{"compound": "1T-nickel ditelluride", "space_group": "P-3m1, #164", "method": "DFT (PBEsol)", "compressional wave velocity vp [km s⁻¹]": 3.70, "speed of sound (shear) [km s⁻¹]": 2.02, "Debye characteristic temperature [K]": 235}
{"compound": "Ca3ZrSi2O9", "space_group": "P21/c", "method": "PBE+D3", "remark": "of the electrons alone, at long wavelengths", "index of refraction (n)": 1.82, "birefringence magnitude": 0.0286, "experiment": "refractive index 1.658 (baghdadite, at 589 nm, middle principal value)"}
{"compound": "dirhodium trioxide", "space_group": "R-3c, #167", "method": "vdW-DF-cx", "computed direct gap Eg^dir [eV]": 0.88, "experiment": "Rh2O3 (III, Pbca): band gap 1.2 eV"}
{"compound": "AlB2-type zirconium boride", "space_group": "P6/mmm, #191", "method": "optB88-vdW", "lattice constant a [angstrom]": 3.169, "unit-cell parameter c [angstrom]": 3.563, "experiment": "a = 3.17 Å (AlB2 type)"}
{"compound": "sanmartinite (zinc tungsten oxide)", "method": "MS2", "remark": "without LO-TO splitting", "highest Γ-point phonon frequency [cm^-1]": 896, "experiment": "highest zone-centre phonon 906.9 cm⁻¹ (Raman scattering)"}
{"compound": "CuSO4·5H2O", "space_group": "P-1, #2", "method": "optB88-vdW", "computed VBM–CBM gap [eV]": 0.9}
{"compound": "CaNb2O6", "space_group": "Pbcn", "method": "HSE06+D3", "formation energy from the elements [eV/atom]": -3.0, "experiment": "formation enthalpy -2664 kJ/mol (powder, 298.15 K)"}
{"compound": "A15 trimolybdenum silicide", "space_group": "Pm-3n, #223", "method": "vdW-DF2", "bulk modulus B0 [GPa]": 212}
{"compound": "rutile-type nickel difluoride", "method": "revTPSS", "lattice constant a [angstrom]": 4.677, "unit-cell parameter c [angstrom]": 3.073, "experiment": "a = 4.65, c = 3.084 Å (diffraction)"}
{"compound": "PbO-type iron monotelluride", "method": "vdW-DF3-opt2", "computed VBM–CBM gap [eV]": 0.0}
{"compound": "Sr2(VO)3(SeO3)5", "space_group": "Pnma", "system": "on the r2SCAN+U structure", "method": "mBJ", "computed direct gap Eg^dir [eV]": 3.45}
{"compound": "indium sesquitelluride", "space_group": "Imm2, #44", "method": "DFT (r2SCAN)", "lattice constant a [angstrom]": 4.415, "unit-cell edge length b [angstrom]": 13.307, "unit-cell parameter c [angstrom]": 6.343}
{"compound": "Rb2Zn3(SeO3)4", "space_group": "P21/c, #14", "method": "rVV10", "formation energy from the elements [eV/atom]": -1.3}
{"compound": "vacancy-ordered double perovskite cesium hexaiodotellurate(IV)", "method": "hybrid DFT (HSE06)", "formation energy from the elements [eV/atom]": -0.9}
{"compound": "red bronze KMo3O9", "method": "r2SCAN0", "lattice constant a [angstrom]": 14.611, "unit-cell edge length b [angstrom]": 7.610, "unit-cell parameter c [angstrom]": 6.355, "β [deg]": 92.65}
{"compound": "cubic niobium stannide", "method": "PBE0", "C33 [GPa]": 189, "C44 [GPa]": 8.2, "C66 [GPa]": 8.2, "experiment": "C44 39.6 GPa (single crystal, 300 K, 24.5 at.% Sn, ultrasonic)"}
{"compound": "wurtzite cuprous hydride", "method": "vdW-DF2", "C33 [GPa]": 108, "C44 [GPa]": 24.1, "C66 [GPa]": 23.5}
{"compound": "Bi12GeO20", "space_group": "I23, #197", "method": "DFT (PBE)", "formation energy from the elements [eV/atom]": -1.2}
{"compound": "ThSi2-type barium digermanide", "method": "BLYP", "formation energy from the elements [eV/atom]": -0.5}
{"compound": "lead(II) metasilicate", "space_group": "P2/c, #13", "method": "PBE+D3", "lattice constant a [angstrom]": 11.231, "unit-cell edge length b [angstrom]": 7.069, "unit-cell parameter c [angstrom]": 13.033, "β [deg]": 119.41, "experiment": "a = 11.195, b = 7.037 Å (single crystal, single-crystal X-ray diffraction, on the paper's own axes)"}
{"compound": "BaTm2CuO5", "space_group": "Pnma", "method": "revPBE+D3", "formation energy from the elements [eV/atom]": -2.7}
{"compound": "La2O2Te", "space_group": "I4/mmm", "method": "DFT (PBE)", "formation energy from the elements [eV/atom]": -3.0}
{"compound": "magnesium dibromide", "space_group": "P-3m1, #164", "method": "DFT (PBEsol)", "formation energy from the elements [eV/atom]": -1.5, "experiment": "formation enthalpy -524.3 kJ/mol, or -1.811 eV/atom (hexagonal, 298 K)"}
{"compound": "half-Heusler MnIrSn", "method": "HSE06, corrected for spin-orbit coupling", "formation energy from the elements [eV/atom]": -0.3}
{"compound": "Ba2SmInSe5", "space_group": "Cmc21, #36", "method": "hybrid DFT (HSE06)", "remark": "4f levels left out", "computed direct gap Eg^dir [eV]": 2.04}
{"compound": "SrSeO4", "space_group": "P21/c", "method": "DFT (PBEsol)", "lattice constant a [angstrom]": 6.841, "unit-cell edge length b [angstrom]": 7.337, "unit-cell parameter c [angstrom]": 8.619, "β [deg]": 126.79, "experiment": "b = 7.34 Å (single crystal, single-crystal X-ray diffraction, on the paper's own axes)"}
{"compound": "NaBa2Cu3S5", "space_group": "C2/m, #12", "method": "vdW-DF3-opt2", "computed direct gap Eg^dir [eV]": 0.76}
{"compound": "Na2Ti2As2O", "space_group": "I4/mmm, #139", "method": "r2SCAN+D4", "formation energy from the elements [eV/atom]": -1.4}
{"compound": "AgVO2(IO3)2", "space_group": "Pccn, #56", "system": "at the r2SCAN geometry", "method": "PBE0", "computed VBM–CBM gap [eV]": 3.5}
{"compound": "uranium diboride", "space_group": "P6/mmm, #191", "method": "MS2", "volume [Å³/atom]": 11, "experiment": "volume 11.28 Å³/atom (diffraction)"}
{"compound": "sodium tetrahydridoborate", "space_group": "P42/nmc, #137", "method": "optB88-vdW", "polycrystalline shear modulus G [GPa]": 11.7, "orientation-averaged Young's modulus [GPa]": 29.9, "orientation-averaged Poisson's ratio": 0.275}
{"compound": "U3Si", "space_group": "I4/mcm", "method": "PBE+D3", "U spin magnetic moment ms [Bohr magnetons]": 0.00}